Computed values

| crystal | space group | expt. | method | remark | birefringence | refr. index |
|---|---|---|---|---|---|---|
| lithium gallium titanium oxide LiGaTi₂O₆ | Cm | - | r2SCAN, of the electrons alone, at long wavelengths | - | 0.244 | 2.151 |
| Ge₃SiS₈ | P2₁/m | - | r2SCAN, of the electrons alone, at long wavelengths | relaxed again to a c axis 7% longer than its try's | 0.182 | 2.236 |
| strontium hafnium oxide Sr₂Hf₃O₈ | C2/m | - | r2SCAN0, of the electrons alone, at long wavelengths | - | 0.139 | 1.803 |
| lanthanum niobium oxide LaNb₃O₆ | P6₃22 | - | r2SCANh, of the electrons alone, at long wavelengths | - | 1.029 | 2.821 |
| BOF | Pca2₁ | - | r2SCAN, of the electrons alone, at long wavelengths | - | 0.092 | 1.474 |
| barium tantalum oxide BaTa₂O₆ | C2/m | - | r2SCANh, of the electrons alone, at long wavelengths | - | 0.144 | 1.879 |
| La₂Si₃O₉ | P6₃/m | - | r2SCAN0, of the electrons alone, at long wavelengths | - | 0.012 | 1.662 |
| cubic GaP | - | refractive index 3.31 | HSE06+D3, of the electrons alone, at long wavelengths | - | 0.000 | 2.964 |
| sodium niobium oxide NaNbO₃ | Pc | - | r2SCAN, of the electrons alone, at long wavelengths | - | 0.080 | 2.204 |
| scandium aluminum nitride ScAl₉N₁₀ | P3m1 | ScAl9N10 (alloy, P63mc): refractive index 2.4 (film, 136 nm, at 300 nm, in the basal plane, spectroscopic ellipsometry) | r2SCAN, of the electrons alone, at long wavelengths | - | 0.022 | 2.131 |
| barium strontium manganese oxide BaSr₃Mn₄O₁₂ | P-6m2 | - | HSE06, on the structure from r2SCAN+U, of the electrons alone, at long wavelengths | - | 0.304 | 2.314 |
| WO3 | Fd-3m | WO3 (P21/c): size of the birefringence 0.42 (single crystal, 298 K, maximum birefringence, modified Chaulnes method), refractive index 2.3 | r2SCAN, of the electrons alone, at long wavelengths | - | 0.000 | 2.310 |
| MgCN₂ | R-3m | - | r2SCAN, of the electrons alone, at long wavelengths | - | 0.505 | 1.791 |
| NiWO₉P₂ | Pnma | - | HSE06, on the structure from r2SCAN+U, of the electrons alone, at long wavelengths | - | 0.154 | 1.779 |
| TiO₂-OI | - | size of the birefringence 0.122 (brookite, single crystal, at 589 nm), refractive index 2.583 (brookite, single crystal, lower of two listed indices) | HSE06, of the electrons alone, at long wavelengths | - | 0.060 | 2.502 |
| La₆O₁₀ | P-31m | - | r2SCAN, of the electrons alone, at long wavelengths | - | 0.002 | 2.081 |
| MgWO4 | C2/m | MgWO4 (P2/c): refractive index 1.988 (at 633 nm, least principal value, prism coupler) | r2SCAN+U, of the electrons alone, at long wavelengths | - | 0.304 | 1.953 |
| In₄ZnMgGe₂N₈ | P1 | - | r2SCANh, of the electrons alone, at long wavelengths | - | 0.040 | 2.412 |
| NbNaO₂F₂ | P2₁ | - | r2SCANh, of the electrons alone, at long wavelengths | - | 0.428 | 1.781 |
| TiZr₃Sr₈Ge₄O₂₄ | Pm-3m | - | PBE0, of the electrons alone, at long wavelengths | - | 0.000 | 2.001 |
| AlBa₂SbTe₅ | Pnma | - | r2SCAN, of the electrons alone, at long wavelengths | - | 0.106 | 2.856 |
| yttrium aluminum nitride YAl₂N₃ | Cmc2₁ | - | r2SCAN, of the electrons alone, at long wavelengths | - | 0.028 | 2.248 |
| CuTa3O8 | Ibam | - | r2SCANh, of the electrons alone, at long wavelengths | - | 0.083 | 2.342 |
| lanthanum zirconium tantalum oxide LaZrTaO₆ | P312 | - | PBE0, of the electrons alone, at long wavelengths | - | 0.152 | 1.972 |